Computed values

Compound & Symmetry & Case & Theory & Calculated widest DOS gap near the Fermi level E_F [eV] & Calculated energy of the lowest unoccupied state relative to the highest occupied state [eV] & experimental value \\
\hline
Ta2O5 & Cmmm & Te substituting for Ta, 25% Te & HSE06 & 1.330 & 0.000 & undoped Ta2O5 (phase not stated): band gap = 4.0 eV (approximate) \\
Mg2PN3 & Cmc21 & Cd substituting for P, 25% Cd & LDA & 2.643 & 0.000 & undoped Mg2PN3 (Cmc21): band gap = 5.0 eV (powder, diffuse reflectance) \\
zinc blende beryllium sulfide & - & bismuth-for-sulfur substitution (Bi_S), site fraction 1/27 & TASK & 2.304 & 0.000 & undoped BeS (F-43m): band gap = 5.5 eV \\
barium zinc chloride BaZnCl₄ & Pbcn & neutral chlorine monovacancy (V_Cl) (site 1 of 2), 24-atom supercell & SOGGA & 2.513 & 0.702 & - \\